Calculated properties

1. 8H-zinc sulfide, +4.5% axial strain in the [0001] direction: DFT-PBE mean atomic volume 20.7 Å^3/atom [expt.: unstrained ZnS (8-layer polytype, P63mc): volume 19.71 Å³/atom (diffraction)]
2. Rb2InCuCl6 (space group Fm-3m), -2.4% biaxial strain in the (001) plane: PET-OMAD-S (machine-learned potential) mean atomic volume 24.5 Å^3/atom